Computed values

formula  space group  case  theory  volume [Å³ per atom]  experimental value
tetragonal ScSnO  P4/nmm  -  DFT (r2SCAN)  18  -
Ti4SnO10  P-1  -  r2SCAN+rVV10  11  -
monoclinic Pt6Cu5As  C2/m  -  DFT (r2SCAN)  14  -
TaNb3Te8  P-6m2  -  r2SCAN+rVV10  28  -
tetragonal PbY5Te4  I4/m  -  DFT (r2SCAN)  30  -
filled skutterudite LaRu4As12  Im-3  -  DFT (r2SCAN)  18  -
triclinic CuMg7(O2)8  P-1  -  DFT (r2SCAN)  9  -
chalcopyrite copper gallium ditelluride  -  -  r2SCAN+rVV10  27  -
YNi2Ga5  Immm  -  DFT-PBEsol  16  -
tetragonal LaMnSbO  P4/nmm  -  r2SCAN+rVV10  21  -
hexagonal titanium(III) nitride  P6_3/mmc  no spin  DFT (r2SCAN)  10  TiN (Fm-3m): volume 9.49 Å³/atom (diffraction)
triclinic Sr7ZnMn4Sb4O24  P1  -  hybrid DFT (HSE06)  12  -
orthorhombic MoGaSi  Cmcm  -  DFT (r2SCAN)  14  -
hexagonal LiBaSb  P6_3/mmc  -  DFT (r2SCAN)  32  volume 31.22 Å³/atom (293 K, diffraction)
orthorhombic Ca3MgTe4  Cmmm  -  hybrid DFT (HSE06)  31  -
monoclinic IrBi2  P2_1/c  -  r2SCAN+rVV10  25  -
monoclinic calcium monocarbide  C2/m  -  rev-vdW-DF2  22  -
Rb3K3Zn4Sn3Se13  R3m  -  r2SCAN+rVV10  36  -
Heusler ScPd2Al  Fm-3m  -  DFT (r2SCAN)  16  -
orthorhombic Ce3Ni2Ge7  Cmmm  -  DFT (r2SCAN)  19  -
hexagonal ScHf5  P-62m  -  DFT (r2SCAN)  23  -
monoclinic Ho5V2O12  C2/m  -  r2SCAN+rVV10  12  -
Sc16InGe15O56  R-3m  -  DFT (r2SCAN)  10  -
triclinic Sc11Ga20MoO48  P1  -  DFT (r2SCAN)  11  -
rhombohedral LaBi3Te6  R3m  -  DFT (r2SCAN)  37  -
Fe31Pd32Si  I4/mmm  -  DFT (r2SCAN)  14  -
monoclinic Be8Si8Sb15Te  C2  -  HSEsol  24  -
rhombohedral InGaO3  R-3  -  DFT (r2SCAN)  11  InGaO3 (P63/mmc): volume 11.42 Å³/atom (diffraction)
orthorhombic HoB  Cmcm  -  r2SCAN+rVV10  18  -
BaBiBS4  C2/m  -  r2SCAN+rVV10  25  volume 24.76 Å³/atom (293 K, diffraction)
orthorhombic KGe3As3  Pnma  -  DFT (r2SCAN)  27  -
trigonal Nd2NCl2  P-3m1  -  r2SCAN+rVV10  23  -